1. Sn5Se4Te (R-3m): GGA-PBEsol volume 27.2 Å³/atom
2. KCoSe2 (R3m): GGA-PBEsol bulk modulus 60 GPa
3. SrS2 (I4/mcm), under 1.5 GPa: HSE06+BSE binding energy of the lowest direct exciton 0.387 eV, refractive index at 589 nm with excitons 2.473
4. InB4NSb4 (R3m): r2SCAN+SOC formation energy 0.21 eV/atom
5. ZnCdGeSiAs4 (I-4): r²SCAN formation energy -0.15 eV/atom
6. Ga5P2As3 (C2), lattice fixed to that of In5P2As3: GGA-PBEsol lowest optical phonon at the zone centre (negative if imaginary) 87.34 cm⁻¹
7. AlGaB2Sb3As (Pm): TASK mean electron effective mass 0.11 m_e
8. ScInAlN3 (P3m1), -1.5% uniaxial strain parallel to [1-100]: r²SCAN lowest optical phonon at the zone centre (negative if imaginary) 134.2 cm⁻¹, mean lattice thermal conductivity at 300 K 9.479 W/(m K), lattice thermal conductivity across the c axis at 300 K 9.962 W/(m K), lattice thermal conductivity along the c axis at 300 K 8.511 W/(m K), mean lattice thermal conductivity at 300 K with a single isotope of each element 9.484 W/(m K)
9. BaTeSe2 (P4mm), (001) plane strained biaxially by +1%: GGA-PBEsol (remark: doubtful: the k-points may have missed a band edge, or a crossing of bands) density of states within about 0.2 eV of the Fermi level 0.046 states/eV per atom
10. KPt2Se3 (R-3m): PET-OMAD-S (machine-learned potential) formation energy -0.62 eV/atom
11. CsK2Br3 (Immm): GGA-PBEsol formation energy -1.85 eV/atom
12. KBiO2 (C2/c), (010) plane strained biaxially by +3%: r²SCAN (remark: without LO-TO splitting) highest zone-center phonon frequency 532 cm-1
13. Ga4AsSb3 (Amm2): r²SCAN density 5.466 g/cm³, mean distance to the nearest neighbour 2.562 Å, lattice constant a 4.261 Å, lattice constant b 8.521 Å, lattice constant c 12.04 Å, mean distance from the Ga site to its 4 nearest neighbours 2.609 Å
14. Ti5Cu3 (P-4m2): PET-OMat-S (machine-learned potential) volume 14.9 Å³/atom
15. Nb2GaAl3 (R-3m): HSE volume 15.5 Å³/atom
16. HfZrPtS6 (P3m1), (0001) plane strained biaxially by +2.25%: rVV10 energy relative to the unstrained cell 11.27 meV/atom, mean in-plane stress, positive in tension 3.596 GPa
17. ReRh2 (Immm): r2SCAN+SOC density of states within about 0.2 eV of the Fermi level 0.846 states/eV per atom, mean Fermi velocity 4.603 10⁵ m/s
18. BaAu2O4 (I41/a), +2.4% uniaxial strain along [001], other dimensions held: GGA-PBEsol energy relative to the unstrained cell 6.106 meV/atom, uniaxial stress, positive in tension 5.299 GPa
19. Cu3PSe4 (P-43m): HSE03 (remark: without LO-TO splitting) highest zone-center phonon frequency 371 cm-1
20. orthorhombic Sb2Se3 (Pnma), -2% biaxial strain in the (010) plane: HSE06+D3 volume 26.7 Å³/atom; vs lab value: unstrained Sb2Se3 (Pnma): volume 26.92 Å³/atom (diffraction)
21. SrYPt2 (Amm2): r²SCAN formation energy -1.06 eV/atom
22. CuInSn (F-43m): r²SCAN phonon-limited resistivity at 300 K 8.0 μΩ cm
23. Hg4S2SeTe (C2/m): r2SCAN+SOC (remark: doubtful: it includes the strain energy of another functional's geometry) formation energy -0.08 eV/atom
24. VP2 (C2/m): r²SCAN lowest optical phonon at the zone centre (negative if imaginary) 223.8 cm⁻¹